PBEsol run on RbY2TlSe4 (P-6m2) finished: ΔEf = -1.6 eV per atom
HSE06 run on Ga3AsSb2 (P3m1, no. 156), at p = 4 GPa (remark: doubtful) finished: theoretical electronic band gap = 0.2 eV
HISS run on In2Ga2AsP2Sb (P2, no. 3), +2% (100) biaxial strain finished: atomic volume = 26 A^3/atom
r2SCAN run on Hf2VSi2Ge (Cmmm, no. 65) finished: lowest optical-branch frequency at the BZ center (negative for an imaginary mode) = -44.68 cm⁻¹
SevenNet-0 (machine-learned potential) run on AgZnVO4 (I-4, no. 82) finished: lowest optical-branch frequency at the BZ center (negative for an imaginary mode) = 51.21 cm⁻¹
r2SCAN run on BaScTe3 (C2/m, no. 12) (remark: doubtful: it relaxed to a cell whose proportions differ from the given one's by over 8%) finished: electron effective mass m* = 0.55 m_0
r2SCAN run on Mo3Ru (P2/m, no. 10) finished: average of the 14 shortest interatomic distances from the Ru site = 2.874 angstrom
r2SCAN run on MoCu (P21/m, no. 11) finished: D_calc = 9.740 g cm⁻³, mean distance to the closest neighbouring atom = 2.511 angstrom, unit cell dimension a = 2.558 angstrom, b lattice parameter = 4.265 angstrom, c lattice constant = 5.017 angstrom, conventional unit-cell parameter β = 96.47 degrees
LDA run on Sc6N3S2O (C2/m) finished: mean density of states in a window of roughly ±0.4 eV centred on EF = 0.305 states/eV per atom
LAK run on FeIr2Rh (I-4m2, no. 119), at p = 6 GPa finished: magnetic moment = 0.9 μB per atom
HSE06 run on moganite (silicon(IV) oxide), +1% (010) biaxial strain finished: theoretical electronic band gap = 7.7 eV [experimental value: unstrained SiO2 (phase not stated): band gap 9.0 eV (300 K)]
PET-OMAD-S (machine-learned potential) run on ordered Sc0.5In0.5N (Cmmm, no. 65) finished: GH = 111.8 GPa, Hill Young's modulus EH = 278.1 GPa, Poisson's ratio νH in the Hill approximation = 0.244, longitudinal sound speed in the polycrystalline material = 7.099 km/s, isotropic aggregate VS = 4.131 km/s, elastic-constant Debye temperature TD = 597.6 K
TASK run on Mg4GeSe5 (I4/m, no. 87) finished: electron effective mass m* = 0.15 m_0
rVV10 run on SnSb2Te4 (R-3m, no. 166), -2.4% (0001) biaxial strain (remark: without LO-TO splitting) finished: highest Γ-point phonon frequency = 161 cm⁻¹ [experimental value: unstrained SnSb2Te4 (rhombohedral septuple-layer, R-3m): highest zone-centre phonon 162.4 cm⁻¹ (single crystal, 300 K, Raman)]
r2SCAN run on BeS2 (Pa-3, no. 205) finished: lowest optical-branch frequency at the BZ center (negative for an imaginary mode) = 171.9 cm⁻¹, direction-averaged optical dielectric constant = 8.009, direction-averaged n(0) = 2.830, ne − no = 0.000
HSE06 run on NaAgTl2S2Se2 (C2, no. 5) finished: electron effective mass m* = 0.14 m_0
HSE06 run on NbCrCo (Imma, no. 74), at p = 6 GPa finished: theoretical electronic band gap = 0.0 eV
HSE06 run on ZrTa2Ru (P4mm) finished: theoretical electronic band gap = 0.0 eV
PBEsol run on CaAg2S2 (P-3m1, no. 164) finished: ΔEf = -0.9 eV per atom
r2SCAN+D3(BJ) run on 1T-hafnium(IV) selenide, -1.2% (0001) biaxial strain finished: lowest optical-branch frequency at the BZ center (negative for an imaginary mode) = 106.0 cm⁻¹, average κL at room temperature = 9.605 W m⁻¹ K⁻¹, lattice contribution to the thermal conductivity normal to the c axis at room temperature = 13.47 W m⁻¹ K⁻¹, isotopically pure lattice thermal conductivity κ_pure at room temperature, averaged over x, y and z = 9.723 W m⁻¹ K⁻¹
HSE12s run on Mg2PtAg (Fm-3m) finished: mean density of states in a window of roughly ±0.2 eV centred on EF = 0.273 states/eV per atom, average Fermi velocity = 12.31 10⁵ m/s
r2SCAN run on Sr3Ca3GeO8 (C2/m), +1.5% biaxial strain in the (001) plane finished: unit cell dimension a = 9.847 angstrom, b lattice parameter = 9.866 angstrom, c lattice constant = 6.836 angstrom, D_calc = 4.119 g cm⁻³, mean distance to the closest neighbouring atom = 2.228 angstrom, min. Ca–1NN distance = 2.412 angstrom
PBEsol run on CaAg2In (Fm-3m, no. 225) (remark: without LO-TO splitting) finished: highest Γ-point phonon frequency = 203 cm⁻¹
r2SCAN run on FeBiTe (P21/c, no. 14) finished: ΔEf = 0.2 eV per atom